DFT results

crystal & space group & case & method & remark & average volume per atom [A^3/atom] & experiment \\
\hline
Mn1 W3 & R-3m, no. 166 & - & DFT-LDA & - & 14.3 & - \\
body-centered cubic palladium & - & - & SCAN & - & 15.0 & Pd (Fm-3m): volume 14.71 Å³/atom (diffraction) \\
Ta1 W1 & Imma, no. 74 & - & PET-MAD-S 1.6 (machine-learned potential) & - & 16.9 & - \\
L12 lanthanum tristannide & - & - & DFT (PBEsol) & - & 27.0 & volume 27.34 Å³/atom (diffraction) \\
Ag3 As1 Ca3 P2 & P-6, no. 174 & - & PET-OMAD-S (machine-learned potential) & - & 19.6 & - \\
ZrTiPd2Si4 & Pm & - & DFT (PBEsol) & - & 15.2 & - \\
Ba2 O6 Ti1 Zr1 & Pmm2, no. 25 & at 3 GPa & rigid-ion Morse (force field) & doubtful & 13.6 & - \\
In4AlGa3P6As2 & Pm & -1.6% biaxial strain in the (001) plane & GFN1-xTB (tight binding) & - & 23.8 & - \\
Ca2 La1 Nb1 O6 & P4/mmm, no. 123 & - & BLYP & - & 16.7 & - \\
Bi1 Sb1 Te3 & P2/m, no. 10 & +1% uniaxial strain along [010] & vdW-DF-cx & - & 33.6 & - \\
Nb3 O8 Ti1 & Immm, no. 71 & -3% biaxial strain in the (001) plane & r2SCAN meta-GGA & - & 10.9 & - \\
As1 Ga1 In1 Sb1 & Pmm2, no. 25 & +2.4% biaxial strain in the (001) plane & PBE+D3 & - & 30.0 & - \\